Calculated properties

At the r2SCAN level, VO(PO4) (Pnma) (remark: without LO-TO splitting) shows a highest Γ-point phonon frequency of 1185 cm^-1.

According to r2SCAN+D4, lautite (CuAsS) has an enthalpy of formation of -0.24 eV atom⁻¹. Measurements on it find a formation enthalpy of -64.3 kJ/mol (at 298 K, by electromotive force measurements).

At the r2SCAN+rVV10 level, cubic AuGaSn (P2₁3) shows an enthalpy of formation of -0.06 eV atom⁻¹.

At the PBEsol level, cubic NaCuH₃ (Pm3̄m) shows an Allen–Dynes logarithmic average frequency of 85.7 meV, a λL (clean limit) of 39 nm, an intrinsic coherence length ξ0 of 294 nm, a spread of SC gap Δ(k) over the FS of 21 % and a λ × mean-squared phonon energy of 4631 meV².